Calculated properties

Compound & Space group & Case & Method & Remark & Result & measured \\
\hline
ε-Ag$_3$Sn & Pmmn & biaxially strained by +2.4% in the (010) plane & rSCAN & - & density of states within about 0.2 eV of the Fermi energy 0.278 states/eV per atom & - \\
ordered Hf$_{0.25}$Ti$_{0.75}$N & P4/mmm & biaxially strained by +1.5% in the (100) plane & GGA-PBE & - & calculated band gap E$_g$ 0.00 eV & - \\
TlGaBi2 & P4/mmm & - & SevenNet-0 (machine-learned potential) & - & elastic constant C$_{44}$ 2.79 GPa & - \\
PbAl4 & R-3m & - & PET-OMat-S (machine-learned potential) & - & formation enthalpy 0.20 eV/atom & - \\
Ga$_2$SbBi & R3m & keeping the Al$_2$SbBi lattice & HSE & - & calculated band gap E$_g$ 0.00 eV & - \\
willemite-II Si3N4 & I-43d & - & PBE+D3(BJ) & doubtful: it includes the strain energy of another functional's geometry & energy relative to the P63/m phase 74.08 meV per atom & - \\
Sc$_2$AlN$_3$ & P-3m1 & - & LDA & doubtful: the gap is so narrow that the bands may be inverted & electron band mass 0.29 m_e & - \\
L12 ScAl$_3$ & - & - & GGA-PBEsol & - & theoretical density 3.092 g/cc; mean NN distance 2.881 Å; unit-cell parameter a 4.074 Å; average of the 12 shortest interatomic distances from the Al site 2.881 Å & density 3.032 g/cm³ (X-ray density), a = 4.103 Å (L12 ordered cubic, 300 K) \\
BaCaTi$_2$O$_6$ & P4/mmm & under uniaxial strain of -1.6% in the [110] direction & rigid-ion Morse (force field) & - & volume 12.0 Å^3/atom & - \\
SiCl3 & C2/m & - & r²SCAN+D3(BJ) & - & lowest zone-centre optic mode frequency (negative when imaginary) 28.97 cm⁻¹ & - \\
Ru$_3$Mo$_2$NiCu$_2$ & C222 & keeping the Ru$_3$Co$_2$NiCu$_2$ lattice & GGA-PBEsol & - & mean NN distance 2.524 Å; average of the 12 shortest interatomic distances from the Mo site 2.552 Å & - \\
NaYMn$_2$O$_6$ & Pmn2$_1$ & - & PBE+U & - & maximum atom-resolved spin moment 3.160 μB & - \\